Simulation summary

Within GW (G0W0@PBE), rock-salt SrSe (Fm-3m) (-3.6% biaxial strain in the (001) plane) is found to have a calculated band gap of 3.22 eV. In the lab, unstrained SrSe (NaCl structure, Fm-3m) shows a band gap of 3.81 eV (2 K, indirect, X-Gamma).
ZnAl2O4 spinel (Fd-3m) (+1.6% uniaxial strain along [001]) was studied in DFT (LDA), where its calculated band gap equals 4.14 eV.
ordered Mg0.5Cd0.5Se (R-3m, No. 166) was studied in hybrid DFT (HSE06), where its calculated band gap equals 1.50 eV.
Within HSE06@PBE, cubic caesium silver bismuth bromide is found to have a calculated band gap of 2.16 eV. In experiments on Cs2AgBiBr6 (Fm-3m), the band gap is 2.22 eV (cubic double perovskite, powder, UV-Vis absorption).
fcc strontium was studied in HSEsol (remark: doubtful: the step to a band edge, which was taken from another method's bands, may not hold here), where its calculated band gap equals 0.00 eV. Measurements on it find a band gap of 0 eV (a metal, no gap).
Within SCAN, InN (F-43m) is found to have a calculated band gap of 0.00 eV. In the lab, it shows a band gap of 0.61 eV (zincblende, direct).
Within PBE0@PBE, rock salt muriate of potash (at p = 2 GPa) is found to have a calculated band gap of 7.66 eV. Measurements on KCl (Fm-3m) at ambient pressure find a band gap of 8.68 eV (from Wannier series limit, n=1 and 2 lines, optical exciton series).
wurtzite aluminium nitride (P63mc, No. 186) was studied in HSE06@PBE, where its calculated band gap equals 5.54 eV. When it is measured, the band gap is 6.2 eV (2H, 300 K).
ordered Ge0.25Si0.75 (Fmm2, No. 42) (+1% strain applied along the [100] axis) was studied in SCAN, where its calculated band gap equals 0.35 eV.
NaInSe2 (R-3m, No. 166) was studied in HSE06@PBE, where its calculated band gap equals 1.78 eV.
Within TPSS, Sr2ZnN2 (I4/mmm, No. 139) (same cell size and shape as Ca2ZnN2) is found to have a calculated band gap of 0.60 eV.
Within B3LYP, rock salt magnesium monoxide is found to have a calculated band gap of 6.92 eV. As measured, it has a band gap of 8.0 eV (rock-salt, approximate value).
Within GW (G0W0@PBE), cubic boron antimonide is found to have a calculated band gap of 1.13 eV.
zincite (zinc monoxide) (biaxially strained by +1.6% in the (0001) plane) was studied in PBE0@PBE, where its calculated band gap equals 3.28 eV. In the lab, unstrained ZnO (wurtzite, P63mc) shows a band gap of 3.37 eV (bulk).
rock-salt NaCl (Fm-3m) (-1.6% uniaxial strain along [110]) was studied in DFT-PBEsol, where its calculated band gap equals 5.00 eV. In experiments on unstrained NaCl (Fm-3m), the band gap is 9.0 eV (approximate, optical absorption).
B2AlSb3 (I-4m2, No. 119) was studied in HSE06@PBE, where its calculated band gap equals 0.89 eV.
Within GW (G0W0@PBEsol), LiZnN (F-43m) (+3% biaxial strain in the (111) plane) (remark: doubtful: a single step from semilocal orbitals may not be sound here) is found to have a calculated band gap of 1.08 eV. In experiments on unstrained LiZnN (F-43m), the band gap is 1.98 eV (photoacoustic spectroscopy).
Within hybrid DFT (HSE06), antifluorite dirubidium sulfide (Fm-3m, No. 225) is found to have a calculated band gap of 3.02 eV.
Within GW (G0W0@PBE), YNiSb (F-43m) (at 1.5 GPa) is found to have a calculated band gap of 0.89 eV.
1T-stannic sulfide (biaxially strained by -0.5% in the (0001) plane) was studied in GW (G0W0@LDA), where its calculated band gap equals 2.08 eV. Experimentally, SnS2 (P-3m1) has a band gap of 2.2 eV (n-type).
Within hybrid DFT (HSE06), B3 aluminium arsenide (-1.2% strain applied along the [110] axis) is found to have a calculated band gap of 2.02 eV. When unstrained AlAs (F-43m) is measured, the band gap is 2.16 eV.
Within DFT-PBE, Li4BrCl3 (Pm-3m) is found to have a calculated band gap of 5.85 eV.
ordered Sc0.5In0.5N (P-4m2, No. 115) (+2.4% strain applied along the [001] axis) was studied in GW (G0W0@PBEsol), where its calculated band gap equals 2.05 eV.
AlPO4 (I-4) (at 4 GPa) was studied in AM05, where its calculated band gap equals 6.25 eV. Experiment gives AlPO4 (phase not stated) at ambient pressure an optical gap of 8.1 eV.
cubic zinc monoselenide (-1% strain applied along the [001] axis) was studied in HSE06@PBE, where its calculated band gap equals 2.35 eV. When ZnSe (F-43m) is measured, the band gap is 2.7 eV (p-type).
Within PBE0@PBE, 2H-carborundum is found to have a calculated band gap of 3.82 eV. In the lab, it shows a band gap of 3.2 eV (2H).
Within HSE06@PBE, zircon-type yttrium orthoarsenate (I41/amd, No. 141) is found to have a calculated band gap of 5.84 eV.
Within DFT (r2SCAN), TiTaCu2 (Fm-3m) is found to have a calculated band gap of 0.00 eV.
Within HSE06@PBE, Na4Cl3F (Pm-3m, No. 221) is found to have a calculated band gap of 6.88 eV.
rock salt titanium(III) nitride (Fm-3m, No. 225) (at p = 6 GPa) was studied in PW91, where its calculated band gap equals 0.00 eV. Experiment gives TiN (rock-salt (B1), Fm-3m) at ambient pressure a band gap of 0 eV (a metal, no gap).
Within SCAN, B1 lead monotelluride is found to have a calculated band gap of 0.82 eV. Experiment gives it a band gap of 0.3 eV (rock-salt).
ordered Cd0.5Mg0.5S (R3m, No. 160) was studied in HSE03, where its calculated band gap equals 2.80 eV.